DFT results

| Compound | Space group | Case | Functional | Remark | Result | experiment |
|---|---|---|---|---|---|---|
| B4NAs3 | Pmm2 | - | B3LYP | - | calculated smallest direct gap 1.676 eV | - |
| Ba2SrO3 | P-3m1 | at a pressure of 1 GPa | GGA-PBE | - | min. optical phonon freq. at Γ (imag. as negative) 57.99 cm-1; mean clamped-ion dielectric constant 4.159 | - |
| Pb2GeSe3 | P-3m1 | P-3m1 chemical order, 33% hetero-pairs | HSEsol | - | calculated energy gap 0.39 eV | - |
| CoPtNi2Si4 | Pm | biaxially strained by +2% in the (010) plane | r²SCAN | - | average DOS within approximately ±0.4 eV of the Fermi level 0.283 states/eV per atom | - |
| MoS2 | - | 2D sheet, in-plane uniaxial ε = -0.8%, ⊥ shortest lattice translation | GGA-PBEsol | - | min. optical phonon freq. at Γ (imag. as negative) 286.2 cm-1 | - |
| PbSnS2 | R-3m | - | CHGNet 0.3.0 (machine-learned potential) | - | min. optical phonon freq. at Γ (imag. as negative) 33.70 cm-1 | - |
| KPtIn | F-43m | - | GGA-PBE | - | unit-cell edge length a 6.986 angstrom; density 6.798 g/cc; mean distance to the closest neighbouring atom 3.025 angstrom | - |
| ZrMoS4 | P-6m2 | biaxially strained by -0.8% in the (0001) plane | GFN1-xTB (tight binding) | doubtful: it relaxed to a cell whose proportions differ from the given one's by over 8%; without LO-TO splitting | highest-frequency Γ mode without LO–TO splitting 372 cm-1 | - |
| CoZnO2 | P3m1 | biaxially strained by +0.75% in the (0001) plane | rigid-ion Morse (force field) | not the ground state | cell volume per atom 11.8 Å^3/atom | - |
| Cu12AlZnBi2 | P-6m2 | -1.6% [11-20] uniaxial strain | r²SCAN | - | average DOS within approximately ±0.4 eV of the Fermi level 0.301 states/eV per atom | - |
| Co7PtPd6 | P4/mmm | - | GGA-PBEsol | - | cell volume per atom 12.8 Å^3/atom | - |
| B5P3Sb2 | R3m | - | PET-OMAD-S (machine-learned potential) | - | G_VRH 95.36 GPa; Hill-averaged Young's modulus 231.4 GPa; elastic stiffness constant C11 271.5 GPa; elastic stiffness constant C12 69.64 GPa; elastic stiffness constant C13 56.10 GPa; elastic stiffness constant C33 303.9 GPa | - |
| SnSe2 | - | 2D sheet | r²SCAN | - | electron affinity (EA) 5.31 eV | - |
| BaHfO2S | P4/mmm | at 3 GPa | SevenNet-l3i5 (machine-learned potential) | - | elastic stiffness constant C44 46.14 GPa | - |
| V2Al9Pb3 | P-3m1 | - | GGA-PBE | - | magnetic moment 0.00 μB per atom | - |
| MnCoPtNi | Pmmm | - | PET-OMat-S (machine-learned potential) | without LO-TO splitting | highest-frequency Γ mode without LO–TO splitting 243 cm-1 | - |
| IrCo5 | C2/m | +0.5% [100] uniaxial strain | LDA (VWN) | - | magnetic moment 1.22 μB per atom | - |
| Pb2ZrTiO6 | Pmm2 | +2.25% shear deformation between [100] and [001] | GGA-PBE | - | strain energy 0.039 meV atom⁻¹; shearing stress 0.268 GPa | - |
| Ba3ZrTi2O9 | Cmmm | -1.6% [100] uniaxial strain | GGA-PBE | - | strain energy 2.988 meV atom⁻¹; longitudinal stress in uniaxial tension (+) or compression (−) -4.184 GPa | - |
| Ge2SSe | Pmn21 | -1% uniaxial strain along [100] | HSE06@PBE | - | calculated energy gap 1.33 eV | unstrained Ge2SSe (alloy, Pnma): band gap = 1.28 eV (optical absorption) |
| GeSi2N4 | P21/m | - | GFN1-xTB (tight binding) | - | electron band mass 0.98 mₑ | - |
| Sr2TiBiO6 | P4/mmm | - | LDA | - | min. optical phonon freq. at Γ (imag. as negative) -309.3 cm-1 | - |
| ThCu2Pb2 | P4/nmm | - | GGA-PBEsol | without LO-TO splitting | highest-frequency Γ mode without LO–TO splitting 219 cm-1 | - |
| Ga3NPAs | P3m1 | - | LAK | - | average DOS within approximately ±0.2 eV of the Fermi level 0.070 states/eV per atom | - |
| α-Cr | - | - | GGA-PBEsol | doubtful | average DOS within approximately ±0.2 eV of the Fermi level 0.690 states/eV per atom; ⟨v_F⟩ 5.441 10⁵ m/s | - |
| CdMnTi2O6 | R3 | biaxially strained by -0.75% in the (0001) plane | MACE-MPA-0 (machine-learned potential) | - | strain energy 1.397 meV atom⁻¹; mean in-plane stress σ_∥ (positive = tensile) -2.539 GPa | - |
| Mg2Zn2SeTe3 | Pm | - | PBE+D3 | - | electron band mass 0.11 mₑ | - |
| Au3CuSn4 | P2/m | - | r²SCAN | - | unit-cell edge length a 5.461 angstrom; unit-cell edge length b 4.336 angstrom; length of lattice vector c 7.417 angstrom; density 10.68 g/cc; mean distance to the closest neighbouring atom 2.744 angstrom; lattice angle β of the conventional cell 90.54 ° | - |
| In3GaO6 | R3 | - | PBE0@PBE | - | calculated energy gap 3.33 eV | - |
| MgZnO2 | Cmmm | - | r²SCAN | - | cell volume per atom 12.3 Å^3/atom | - |
| Ag2PbGeTe4 | Ama2 | biaxially strained by -1.6% in the (001) plane | PET-OMat-S (machine-learned potential) | - | cell volume per atom 32.1 Å^3/atom | - |
| IrNi5Cu2Al8 | Cmmm | -1.2% uniaxial strain along [100] | PET-OMat-S (machine-learned potential) | - | cell volume per atom 12.5 Å^3/atom | - |